{"compound": "CaF2-type cobalt disilicide", "system": "(111) slab, 9.2 Å film", "method": "DFT-PBEsol", "E_surf [J m-2]": 1.78}
{"compound": "CaPd2As2", "system": "thin film exposing the (100) face, about 9 Å thick (on the ordered crystal's own axes)", "method": "DFT-PBEsol", "work function φ [eV]": 4.19}
{"compound": "InAlCTe", "space_group": "R3m", "method": "DFT-PBEsol", "density of states N(E) averaged over approximately EF ± 0.4 eV [states/eV per atom]": 0.310}
{"compound": "CuGaO2 (copper(I) gallium oxide)", "space_group": "R3m", "method": "DFT (LDA)", "density of states N(E) averaged over approximately EF ± 0.2 eV [states/eV per atom]": 0.375}
{"compound": "MoPt", "space_group": "Pmma", "system": "(100) slab, 9.0 Å film", "method": "DFT-PBE", "density of states N(E) averaged over approximately EF ± 0.2 eV [states/eV per atom]": 0.956}
{"compound": "TiO2 (titanium(IV) oxide)", "space_group": "P6_222", "system": "N_{O}, 16.7% N", "method": "DFT-PBEsol", "cell spin magnetic moment [μB]": 1, "max. atomic spin moment ms [μB]": 0.554}
{"compound": "PbSiC2", "space_group": "R3m", "system": "(11-20) surface, 10.2 Å film", "method": "PBE+D3", "remark": "doubtful: it includes the strain energy of another functional's geometry", "E_surf [J m-2]": 1.27}
{"compound": "Cd2Hg3Se2Te3", "space_group": "Imm2", "system": "(100) slab, 9.0 Å film", "method": "DFT-PBEsol", "electron affinity (EA) [eV]": 4.37}
{"compound": "PbSnTe2", "space_group": "Cmmm", "system": "neutral V_{Te} (next to 2 Pb and 4 Sn), under -1% of biaxial strain in the (110) plane ({100} on the underlying cubic axes), 32-atom cell, from the pure elements", "method": "DFT-PBEsol", "formation energy E_f [eV]": 2.06}
{"compound": "CdGeAs2 (cadmium germanium diarsenide)", "system": "thin film exposing the (110) face, about 8 Å thick (on the ordered crystal's own axes), with N for the outermost As", "method": "DFT-PBEsol", "IP [eV]": 4.97}
{"compound": "CoNi4Al2Si3", "space_group": "Amm2", "method": "DFT-r2SCAN", "lattice parameter a [Å]": 2.811, "unit-cell parameter b [Å]": 3.968, "lattice parameter c [Å]": 19.76}
{"compound": "Pb5S3Te2", "space_group": "R-3m", "method": "DFT-PBE", "hole effective mass (harmonic mean over directions) [mₑ]": 0.125}
{"compound": "NaLaO2 (sodium lanthanum oxide)", "space_group": "I4_1/amd", "system": "Cd_{Na}, 1 in 8", "method": "DFT-r2SCAN", "remark": "doubtful", "cell spin magnetic moment [μB]": 0.098, "max. atomic spin moment ms [μB]": 0.017}
{"compound": "Ga3Al2N2P3", "space_group": "Cm", "system": "neutral Ga_{Al} (next to 1 N), 30-atom cell, from the pure elements", "method": "DFT (LDA)", "remark": "doubtful: it includes the strain energy of another functional's geometry", "formation energy E_f [eV]": 0.76}
{"compound": "w-BN", "space_group": "P63mc", "system": "(10-10) surface, 13.2 Å film", "method": "MS2", "IP [eV]": 6.60}
{"compound": "GaSe (gallium monoselenide)", "system": "neutral V_{Ga} in a sheet, 36-atom cell", "method": "DFT-PBEsol", "vertical distance between the top and bottom atoms [Å]": 4.862, "mean outward displacement of first-shell atoms from the defect site [Å]": -0.640, "max. displacement of host atoms [Å]": 1.186}
{"compound": "WMoS2Se2", "space_group": "P3m1", "lab value": "WMoS2Se2 (alloy, P63/mmc): optical gap = 1.74 eV (nanostructure, UV-Vis absorbance)", "method": "r2SCAN+D3(BJ)", "calculated largest energy gap near the Fermi level [eV]": 0.709, "calculated electronic gap between occupied and empty levels [eV]": 0.709}
{"compound": "Pd4Se", "space_group": "P-42_1c", "system": "(001) slab, 8.5 Å film", "method": "r2SCAN+rVV10", "remark": "doubtful: it includes the strain energy of another functional's geometry", "E_surf [J m-2]": 1.56}
{"compound": "ScInSi2O7", "space_group": "C2", "method": "MACE-MPA-0 (machine-learned potential)", "atomic volume [Å3/atom]": 12.2}
{"compound": "Bi3SbTe6", "space_group": "Cm", "method": "PBE+D3", "remark": "doubtful: it includes the strain energy of another functional's geometry", "formation enthalpy [eV/atom]": -0.21}
{"compound": "In2GaPAs2", "space_group": "P3m1", "system": "(11-20) slab, 8.3 Å film", "method": "DFT-HSE06", "electron affinity (EA) [eV]": 3.62}
{"compound": "BaS2 (barium disulfide)", "space_group": "C2/c", "system": "neutral O_{i}, 24-atom cell, S-rich", "method": "DFT-PBE", "formation energy E_f [eV]": -1.11}
{"compound": "AlAs", "system": "(110) film, about 14 Å thick, with P for the outermost As", "method": "DFT-PBEsol", "electron affinity (EA) [eV]": 4.69}
{"compound": "Ti2Ni2SiGe", "space_group": "Pmn2_1", "method": "SevenNet-l3i5 (machine-learned potential)", "bulk modulus B [GPa]": 162}
{"compound": "ordered AgCl0.25I0.75", "space_group": "P3m1", "method": "PBE+D3(BJ)", "lattice parameter a [Å]": 4.401, "lattice parameter c [Å]": 13.99}
{"compound": "ordered Mg0.5Zn0.5S", "space_group": "P-4m2", "method": "DFT-PBE", "largest normal-mode wavenumber at the simulation cell's Brillouin-zone center [cm-1]": 341.4, "energy of mixing ΔE_mix (reference states: ZnS and MgS, both in space group F-43m) [meV atom⁻¹]": 11.45}
{"compound": "marcasite ferrous disulfide", "system": "(010) slab, 13.5 Å film", "method": "DFT (LDA)", "remark": "doubtful: it includes the strain energy of another functional's geometry", "E_surf [J m-2]": 1.69}
{"compound": "TiPt8", "space_group": "I4/mmm", "system": "Ni substituting for Pt (next to 11 Pt and 1 Ti), 6.25% Ni", "method": "DFT-PBEsol", "lattice parameter a [Å]": 8.264, "lattice parameter c [Å]": 3.866, "avg. dopant–NN distance (12 neighbors) [Å]": 2.734, "ΔV_atom/V_atom [%]": -1.452}
{"compound": "Ti3CN2", "space_group": "P2_1/m", "method": "WC", "density of states N(E) averaged over approximately EF ± 0.4 eV [states/eV per atom]": 0.344}
{"compound": "ordered WS1.25Se0.75", "space_group": "P3m1", "system": "neutral Se_{W} (site 3 of 4), 36-atom cell, from the pure elements", "method": "PET-OMat-S+D3(BJ) (machine-learned potential)", "formation energy E_f [eV]": 4.69}
{"compound": "Ta2NbSi6", "space_group": "C222", "method": "PET-OMAD-S (machine-learned potential)", "modulus of rigidity (Hill average) [GPa]": 124.3, "VRH-averaged elastic modulus E [GPa]": 300.9, "Hill-averaged Poisson ratio": 0.211, "polycrystalline longitudinal elastic wave velocity vl [km/s]": 6.501, "transverse acoustic velocity vT in polycrystalline form [km/s]": 3.936, "Debye temperature from elastic constants [K]": 533.2}
{"compound": "Ga2AsN", "space_group": "Cm", "method": "DFT (LDA)", "remark": "doubtful: it includes the strain energy of another functional's geometry", "energy of mixing ΔE_mix (reference states: GaN and GaAs, both in space group P63mc) [meV atom⁻¹]": 183.5}